With r2SCAN, we obtain for tetragonal Ti2YN3 [I4/mmm, no. 139] (under 1.5 GPa) a softest optical mode frequency at q = 0 (negative if unstable) of 193.0 cm⁻¹. With HSE06, we obtain for tetragonal Ba3SiS5 [I4/mcm, no. 140] a calculated minimum vertical band gap of 3.197 eV and a harmonic mean of the directional hole effective masses of 0.646 m_0. Calculations on hexagonal Ti3Zr3Ge2Sb [P-62m, no. 189] with MACE-MPA-0 (machine-learned potential) yield a formation energy from the elements of -0.68 eV/atom. With HISS, we obtain for A15 vanadium-gallium [Pm-3n, no. 223] a softest optical mode frequency at q = 0 (negative if unstable) of -288.6 cm⁻¹. With PBEsol, we obtain for monoclinic NiCo2Ru2 [P2/m, no. 10] (-3% equibiaxial strain in (001)) a near-Fermi-level density of states (DOS, window half-width ≈ 0.2 eV) of 1.196 states/eV per atom, a spin polarisation of the electronic states near the Fermi level of -24.67 %, a highest spin moment of any atom of 1.721 μ_B, an E_strained − E_unstrained of 42.28 meV/atom and a mean in-plane stress σ∥ (positive = tensile) of -20.64 GPa. With GFN1-xTB (tight binding), we obtain for triclinic Mo2W2Se7S [P1, no. 1] (remark: doubtful: it relaxed to a cell whose proportions differ from the given one's by over 8%) a maximum zone-centre vibrational frequency of the computational cell of 369.8 cm⁻¹ and an alloy formation enthalpy from the Cm parent compounds WMoSe4 and WMoS4 of -10.40 meV/atom. With LDA, we obtain for YBiOS2 [Ima2] (remark: doubtful: it includes the strain energy of another functional's geometry) an alloy formation enthalpy from the Ibam parent compounds Bi2OS2 and Y2OS2 of -0.366 meV/atom. With r2SCAN, we obtain for tetragonal CuSrSi3 [I4mm, no. 107] an e-ph resistivity at room temperature (I ∥ ab) of 10.93 μΩ cm, a phonon-limited resistivity along the c axis at room temperature of 60.04 μΩ cm, an electron-phonon coupling strength λ of 0.375 and a 300 K electron mean free path of 13.70 nm. With r²SCAN+rVV10, we obtain for Zr2S2SeTe [P3m1] a ρ of 4.912 g/cm3, a mean NN distance of 2.642 Å, an a-axis lattice constant of 3.775 Å, a lattice parameter c of 12.41 Å and a ⟨d⟩ from the Zr site to its 6 NNs of 2.683 Å. With r2SCAN, we obtain for monoclinic BiYLi2Te4 [P2/m, no. 10] a harmonic mean of the directional hole effective masses of 0.292 m_0. Calculations on rhombohedral LaNa2AgI6 [R3, no. 146] with SevenNet-l3i5+D3(BJ) (machine-learned potential) yield a cell volume per atom of 37.3 Å^3/atom. With HSE06, we obtain for GdIr3Pt2 [P6/mmm] a net spin moment of 1.14 μ_B/atom. With LDA, we obtain for trigonal ZrSn2S4Se2 [P3m1, no. 156] a calculated minimum vertical band gap of 1.029 eV. Calculations on PdAs2 [C2/c] with TASK yield a harmonic mean of the directional hole effective masses of 0.244 m_0. With HSE06, we obtain for tetragonal NiLaSc2 [P4mm, no. 99] a near-Fermi-level density of states (DOS, window half-width ≈ 0.2 eV) of 1.031 states/eV per atom and an average Fermi velocity of 2.329 10⁵ m/s. With HSE06+BSE, we obtain for trigonal SnBaSb2O8 [P-3m1, no. 164] an electron–hole binding energy of the lowest direct excitonic state of 0.721 eV and a first bright exciton energy EX of 2.484 eV. With PBEsol, we obtain for LaGeNO2 [Imma] a formation energy from the elements of -1.91 eV/atom. With PET-MAD-S 1.6+D3(BJ) (machine-learned potential), we obtain for Sr2Ag2PAs [P-6m2] (at 1 GPa) a softest optical mode frequency at q = 0 (negative if unstable) of 63.93 cm⁻¹. Calculations on Rh4CuAl5 [P-6m2] with LDA (VWN) yield a near-Fermi-level density of states (DOS, window half-width ≈ 0.2 eV) of 0.604 states/eV per atom. Calculations on ScGaAl2N4 [Pm] with PET-MAD-S 1.6 (machine-learned potential) yield a bulk elastic modulus of 180 GPa. Calculations on trigonal Ga4As3Sb [P3m1, no. 156] with HSE06 yield a calculated minimum vertical band gap of 0.320 eV. As measured, GaAs0.75Sb0.25 (alloy, F-43m) has a band gap of 1.08 eV (film, 300 K, photoemission). With HSE06, we obtain for MgRuO4 [Pnc2] (-0.8% biaxial strain in the (001) plane) (remark: doubtful) a calculated minimum vertical band gap of 1.103 eV. Calculations on monoclinic Ta6C5 [C2/m, no. 12] (-2% equibiaxial strain in (001)) with SevenNet-l3i5 (machine-learned potential) yield an E_strained − E_unstrained of 10.25 meV/atom and a mean in-plane stress σ∥ (positive = tensile) of -6.877 GPa. With r2SCAN, we obtain for tetragonal In2Pt2AgCd [P-4m2, no. 115] a ρ of 10.90 g/cm3, a mean NN distance of 2.747 Å and a ⟨d⟩ from the Ag site to its 4 NNs of 2.755 Å. With r2SCAN, we obtain for Pt2Mo-type Ni2V [Immm, no. 71] (+0.8% equibiaxial strain in (010)) a softest optical mode frequency at q = 0 (negative if unstable) of 192.4 cm⁻¹. With OFR2, we obtain for orthorhombic Zn3PbS2Se2 [Cmm2, no. 35] a cell volume per atom of 23.2 Å^3/atom. With PET-OMAD-S (machine-learned potential), we obtain for VNbMo6 [Amm2] a formation energy from the elements of -0.07 eV/atom. Calculations on orthorhombic Ir2WNb [Pmmm, no. 47] with AM05 yield a formation energy from the elements of -0.41 eV/atom. Calculations on trigonal Sn2HfO6 [P-31m, no. 162] (uniaxial strain ∥ [0001]: +2.4%) with rev-vdW-DF2 yield a softest optical mode frequency at q = 0 (negative if unstable) of 98.39 cm⁻¹. Calculations on tetragonal zirconium monosulfide (ZrS) [P4/nmm, no. 129] (under biaxial strain of +1.6% in the (110) plane, other dimensions fixed) with HSE06 (remark: doubtful) yield an average Fermi velocity of 5.058 10⁵ m/s. With r2SCAN, we obtain for rhombohedral PbIn2CaBr6 [R3, no. 146] an a-axis lattice constant of 8.029 Å, a lattice parameter c of 19.85 Å, a ρ of 4.298 g/cm3, a mean NN distance of 2.988 Å and an average distance between Br and its 4 nearest neighbours of 3.152 Å. With PET-OMat-S (machine-learned potential), we obtain for hexagonal magnesium boron nitride (Mg3BN3) [P63/mmc, no. 194] (-0.8% equibiaxial strain in (10-10)) a cell volume per atom of 12.6 Å^3/atom. In experiments on unstrained Mg3BN3 (P63/mmc), the volume is 12.46 Å³/atom (diffraction).